vacancy-ordered double perovskite SnCs$_{2}$I$_{6}$(1 1 1) surface, 13.3 Å film | PBE+D3 | conduction band minimum below the vacuum level 5.41 eV
PdSeS(1 0 0) surface (space group Pca2$_{1}$), 8.5 Å film | PBEsol (remark: doubtful: the gap is so narrow that the bands may be crossed or inverted) | theoretical E$_{gap}$ 0.10 eV [experiment: bulk PdSeS (alloy, Pbca): band gap = 0.65 eV]